Q: What does OFR2 give for La₂PtAu (Pmc2₁, #26) (remark: doubtful: it includes the strain energy of another functional's geometry)?
A: The ΔE_f is -1.03 eV per atom.

Q: What does r²SCAN give for RbCr₅S₈ (C2/m, #12) (under biaxial strain of +1.5% in the (001) plane)?
A: The lattice constant a is 18.28 Å, the length of lattice vector b is 3.551 Å, the lattice constant c is 8.699 Å, the mass density is 3.675 g/cm3, the average nearest-neighbor distance is 2.454 Å and the shortest center-to-vertex distance in the S coordination polyhedron is 2.362 Å.
When RbCr5S8 (C2/m) is measured, a = 17.835, b = 3.452, c = 8.654 Å (diffraction, on the paper's own axes).

Q: What does LDA (VWN) give for ScVIr₆ (P4/mmm, #123)?
A: The density of states N(E) averaged over approximately E_F ± 0.2 eV is 0.777 states/eV per atom.

Q: What does BLYP give for Mg5ZnSe3Te3 (P3m1) (+0.75% biaxial strain in the (11-20) plane)?
A: The volume is 31.7 Å³/atom.

Q: What does r2SCAN+rVV10 give for Sn3Br8 (P21/c)?
A: The bulk modulus is 18 GPa.

Task: estimate the LDA result for Co₃Ge₂S₂ (R3̄m, #166) ([0001]–[11̄00] shear strain: +6.75%).
Answer: theoretical band-gap energy 0.00 eV

Q: What does r²SCAN give for Zr₃TiSb₂As₂ (P3̄m1, #164) (P3m1-ordered, unlike-pair fraction 5%) (remark: doubtful: a label or description may not fit the structure that was computed)?
A: The density of states N(E) averaged over approximately E_F ± 0.4 eV is 0.371 states/eV per atom and the energy relative to the P3m1 ordering with 20% unlike pairs is 2.386 meV/atom.

Task: estimate the HSE06+D3 result for TiZr₃SSe₇ (P3m1, #156) (under biaxial strain of +3.6% in the (0001) plane).
Answer: (0001) out-of-plane strain -1.430 %

Q: What does PET-MAD-S 1.6+D3(BJ) (machine-learned potential) give for C₂₀H₁₂N₄S₄ (C2/c, #15)?
A: The volume is 11.2 Å³/atom.
In the lab, it shows a volume of 11.37 Å³/atom (293 K, diffraction).

Task: estimate the CAM-B3LYP result for BaYSe₂H (P4/mmm, #123).
Answer: volume 26.8 Å³/atom

Q: What does PBEsol give for a sheet of WSSe (remark: doubtful)?
A: The valence band maximum below the vacuum level is 5.79 eV.

Task: estimate the HSE06 result for NaAg3HfTe4 (P-43m) (+2.4% uniaxial strain along [001], other dimensions held).
Answer: theoretical minimum vertical band gap 2.958 eV, hole conductivity effective mass (directional harmonic mean) 0.533 m_0, strain energy per atom 3.059 meV/atom and σ (uniaxial, tension positive) 0.915 GPa

Q: What does SevenNet-l3i5 (machine-learned potential) give for Sr₂CuWO₆ (I4/m, #87)?
A: The volume is 13.0 Å³/atom.
Measurements on it find a volume of 12.32 Å³/atom (diffraction).

Q: What does PET-OMat-S+D3(BJ) (machine-learned potential) give for HgMg₂Zn₂SeTe₄ (Cm, #8)?
A: The volume is 30.1 Å³/atom.

Q: What does PBEsol give for Ca₂Zn₂S₃Se (P3m1, #156)?
A: The volume is 25.3 Å³/atom.

Q: What does r²SCAN give for ordered Ta₂In₀.₅Ga₀.₅ (C2/m, #12)?
A: The mass density is 13.92 g/cm3, the average nearest-neighbor distance is 2.831 Å, the lattice constant a is 9.635 Å, the length of lattice vector b is 3.489 Å, the lattice constant c is 6.898 Å and the cell angle beta (conventional cell) is 110.8 °.